First-principles data

In₃Pt₂ (C2/m) | r²SCAN | atomic volume 20 Å³/atom
MgSn₂Y (P4/mmm) | SCAN | atomic volume 24 Å³/atom
Heusler LuPd₂Sn | MACE-MPA-0 (machine-learned potential) | atomic volume 19 Å³/atom [experimental value: volume = 18.34 Å³/atom (diffraction)]
BiIn₂O₆Sb (Pmn2₁), -1% uniaxial strain along [001] | r²SCAN | atomic volume 14 Å³/atom
CaF₆Rb₂Zn (Fm3̄m) | r²SCAN | atomic volume 16 Å³/atom
Ag₂LuY₃ (P4/mmm) | AM05 | atomic volume 25 Å³/atom
Ba2SrTe3 (P-3m1) | optB88-vdW | atomic volume 41 Å³/atom
γ-InSe, +1.5% uniaxial strain along [1-100] | rev-vdW-DF2 | atomic volume 30 Å³/atom